First-principles data

Task: estimate the DFT-LDA result for CoC$_4$N$_2$H$_4$Br$_2$ (Cmmm).
Answer: largest atomic spin magnetic moment 0.765 Bohr magnetons

Q: What does MS1 give for Bi$_2$FeSrO$_6$ (R3) (+1% uniaxial deformation along [0001])?
A: The largest atomic spin magnetic moment is 4.044 Bohr magnetons.

Task: estimate the DD-RSH-CAM result for MnCs$_2$F$_2$Br$_4$ (I4/mmm).
Answer: largest atomic spin magnetic moment 3.712 Bohr magnetons

Task: estimate the GGA-PBEsol result for MnNa$_2$F$_6$ (P$\bar{3}$1m) (AFM, alternating (10$\bar{1}$0) planes).
Answer: largest atomic spin magnetic moment 2.488 Bohr magnetons and energy relative to the FM-initialized state -0.31 meV per Mn atom

Task: estimate the WC result for Zn$_2$CoMgO$_6$ (R3) (pressurized to 5 GPa).
Answer: largest atomic spin magnetic moment 1.135 Bohr magnetons

Task: estimate the HSE06 hybrid DFT result for C$_{12}$H$_{36}$Br$_2$P$_4$Tc (I$\bar{4}$2m) (pressurized to 2 GPa).
Answer: largest atomic spin magnetic moment 0.855 Bohr magnetons

Task: estimate the PBEsol+SOC result for C$_{18}$H$_{19}$F$_2$FeN$_6$O$_3$S$_2$ (Cc).
Answer: largest atomic spin magnetic moment 0.869 Bohr magnetons and maximum absolute local orbital moment 0.113 Bohr magnetons

Q: What does HSE06 hybrid DFT give for Ba2MnMoO6 (Fm-3m)?
A: The largest atomic spin magnetic moment is 4.446 Bohr magnetons.
Experimentally, it has an ordered moment of 4.04 μB (cubic rock-salt-ordered double perovskite, powder, for Mn, neutron diffraction).

Task: estimate the DFT-LDA result for Tl2CuMnCl6 (C2/m) (spins parallel).
Answer: largest atomic spin magnetic moment 3.586 Bohr magnetons

Q: What does PBE+U give for RbV4O9 (Ama2)?
A: The largest atomic spin magnetic moment is 1.820 Bohr magnetons.

Q: What does r²SCANh give for MnCa$_2$SbO$_6$ (C2/m) (remark: not the ground state)?
A: The largest atomic spin magnetic moment is 3.479 Bohr magnetons.

Q: What does HISS give for Rh$_2$FeS$_4$ (P$\bar{1}$) (-1% uniaxial deformation along [001]) (remark: doubtful: the result may owe much to the strain of another method's geometry)?
A: The largest atomic spin magnetic moment is 1.737 Bohr magnetons.

Task: estimate the revM11 result for TaCrMg$_2$N$_4$ (P2/m).
Answer: largest atomic spin magnetic moment 2.921 Bohr magnetons

Q: What does HSE06 hybrid DFT give for MoSn2S4Se2 (C2/m) (+2% biaxial strain in the (001) plane)?
A: The largest atomic spin magnetic moment is 1.758 Bohr magnetons.

Task: estimate the HSE06 hybrid DFT result for VTi$_4$Se$_8$ (C2/m).
Answer: largest atomic spin magnetic moment 2.226 Bohr magnetons

Q: What does PBE0 give for Tb$_2$O$_2$Se (I4/mmm)?
A: The largest atomic spin magnetic moment is 5.889 Bohr magnetons.
When Tb2O2Se (P-3m1) is measured, the ordered moment is 6.5 μB (for Tb, 1.5 K).

Task: estimate the r²SCAN-L result for Pd$_5$Co (Cmmm) (parallel spins).
Answer: largest atomic spin magnetic moment 2.164 Bohr magnetons

Q: What does GGA-PBEsol give for MnMgRb$_2$F$_6$ (Fm$\bar{3}$m) (AFM, alternating (001) planes)?
A: The largest atomic spin magnetic moment is 4.549 Bohr magnetons and the energy relative to the FM-initialized state is -1.67 meV per Mn atom.

Q: What does r2SCAN meta-GGA give for Mn$_3$TlF$_7$ (Imma)?
A: The largest atomic spin magnetic moment is 4.620 Bohr magnetons.

Task: estimate the PBEsol+U result for InFeGaF6 (C2) (spins up-down-up-down).
Answer: largest atomic spin magnetic moment 3.458 Bohr magnetons and total energy with respect to the ferromagnetically initialised state -0.131 meV per Fe atom

Task: estimate the PBEsol+U result for Rb3MnO4 (I-42m).
Answer: largest atomic spin magnetic moment 1.892 Bohr magnetons

Q: What does r2SCAN meta-GGA give for O3-FeNaO$_2$ (remark: not the ground state)?
A: The largest atomic spin magnetic moment is 4.119 Bohr magnetons.
In experiments on FeNaO2 (β, Pna21), the ordered moment is 4.2 μB (for Fe, 290 K).

Q: What does revPBE0 give for KGdS$_2$ (R$\bar{3}$m)?
A: The largest atomic spin magnetic moment is 6.858 Bohr magnetons.

Task: estimate the HSE06 hybrid DFT result for Hf4CrN4 (I4/m).
Answer: largest atomic spin magnetic moment 2.726 Bohr magnetons